We ran r2SCAN on Th₃O₄Br₄ in #12 and found that its electronic permittivity is 3.65, its lowest optical vibration at Γ is 34 cm⁻¹, its highest vibration at Γ, with the longitudinal shift is 638 cm⁻¹ and its mean frequency of the polar vibrations is 89 cm⁻¹.
When K₂TlInTe₄ in #121 is calculated with PBEsol, the electronic permittivity is 10.08, the lowest optical vibration at Γ is 35 cm⁻¹, the highest vibration at Γ, with the longitudinal shift is 174 cm⁻¹, the mean Born charge of Tl is 3.20 e and the largest principal refractive index is 3.62.
We ran r2SCAN on Ba₃O₂Te in #71 and found that its electronic permittivity is 4.61, its lowest optical vibration at Γ is 47 cm⁻¹ and its highest vibration at Γ, with the longitudinal shift is 379 cm⁻¹.
We ran r2SCAN on Ag₂BiInTe₄ in #121 and found that its electronic permittivity is 10.37.
We ran r2SCAN on SrLa2Ta2N6 in I4/mmm and found that its electronic permittivity is 9.15, its lowest optical vibration is 65 cm⁻¹, its highest vibration at Γ, with the longitudinal shift is 843 cm⁻¹, its largest principal refractive index is 3.19 and its largest principal Born charge of Ta is 8.84 e.
We ran r2SCAN on KSmHf2O6 in Pmn21 and found that its electronic permittivity is 4.22, its lowest optical vibration at Γ is 82 cm⁻¹, its highest vibration at Γ, with the longitudinal shift is 802 cm⁻¹ and its mean frequency of the polar vibrations is 204 cm⁻¹.
We ran r2SCAN on Na₅TaO₅ in #15 and found that its electronic permittivity is 2.76, its lowest optical vibration at Γ is 82 cm⁻¹ and its highest vibration at Γ, with the longitudinal shift is 765 cm⁻¹.
We ran r2SCAN on Cs₂ZrSeCl₄ in #99 and found that its electronic permittivity is 3.27, its lowest optical vibration is 36 cm⁻¹, its highest vibration at Γ, with the longitudinal shift is 307 cm⁻¹, its largest principal refractive index is 2.11 and its largest principal Born charge of Zr is 9.25 e.
When CoTeCl in #12 is calculated with r2SCAN, the electronic permittivity is 10.17.
When IO2F in Cc is calculated with r2SCAN, the electronic permittivity is 3.32, the lowest optical vibration at Γ is 98 cm⁻¹, the highest vibration at Γ, with the longitudinal shift is 913 cm⁻¹ and the mean frequency of the polar vibrations is 192 cm⁻¹.
We ran r2SCAN on Nd₂TiO₃S₂ in #71 and found that its electronic permittivity is 7.88, its lowest optical vibration is -397 cm⁻¹, its highest vibration at Γ, with the longitudinal shift is 596 cm⁻¹, its largest principal refractive index is 3.04 and its largest principal Born charge of Ti is 9.67 e.
When NaLi₂Al₃F₁₂ in #15 is calculated with r2SCAN, the electronic permittivity is 1.68.
When Hf₂ON₂ in #71 is calculated with r2SCAN, the electronic permittivity is 6.39, the lowest optical vibration at Γ is 108 cm⁻¹, the highest vibration at Γ, with the longitudinal shift is 748 cm⁻¹ and the mean frequency of the polar vibrations is 117 cm⁻¹.
We ran r2SCAN on cotunnite-type barium bromochloride and found that its electronic permittivity is 3.33.
When KAcO2 in C2/c is calculated with r2SCAN, the electronic permittivity is 3.45, the lowest optical vibration is 52 cm⁻¹, the highest vibration at Γ, with the longitudinal shift is 470 cm⁻¹ and the frequency of K in step with its own copies is 141 cm⁻¹.
We ran r2SCAN on KTlSe in #129 and found that its electronic permittivity is 5.85, its lowest optical vibration at Γ is 14 cm⁻¹, its highest vibration at Γ, with the longitudinal shift is 197 cm⁻¹ and its mean frequency of the polar vibrations is 29 cm⁻¹.
When ScTiNbO₆ in #77 is calculated with r2SCAN, the electronic permittivity is 5.53, the lowest optical vibration at Γ is 78 cm⁻¹, the highest vibration at Γ, with the longitudinal shift is 832 cm⁻¹ and the mean frequency of the polar vibrations is 215 cm⁻¹.
We ran r2SCAN on PbB2O4 in R-3 and found that its electronic permittivity is 3.40, its lowest optical vibration at Γ is 37 cm⁻¹ and its highest vibration at Γ, with the longitudinal shift is 1499 cm⁻¹.
We ran r2SCAN on Pb₂SeI₂ in #166 and found that its electronic permittivity is 8.07.
We ran r2SCAN on delafossite CuScO2 in R-3m and found that its electronic permittivity is 5.51, its lowest optical vibration at Γ is 138 cm⁻¹, its highest vibration at Γ, with the longitudinal shift is 747 cm⁻¹ and its mean frequency of the polar vibrations is 311 cm⁻¹.
We ran r2SCAN on CsBiTi₂O₆ in #123 and found that its electronic permittivity is 4.32.
We ran PBEsol on tellurium dioxide in #14 and found that its electronic permittivity is 5.52, its lowest optical vibration at Γ is 50 cm⁻¹, its highest vibration at Γ, with the longitudinal shift is 733 cm⁻¹ and its total width of the hyperbolic ranges is 456 cm⁻¹. Experimentally, TeO2 (alpha, tetragonal paratellurite, P41212) has an electronic permittivity of 5.38 (single crystal, along c, 300 K, FT-IR reflectance).
We ran r2SCAN on Ti₂O₃F₂ in #65 and found that its electronic permittivity is 4.64, its lowest optical vibration is 81 cm⁻¹, its highest vibration at Γ, with the longitudinal shift is 1024 cm⁻¹, its largest principal refractive index is 2.35 and its largest principal Born charge of Ti is 7.32 e.
When KB₂PO₆ in #9 is calculated with r2SCAN, the electronic permittivity is 2.20.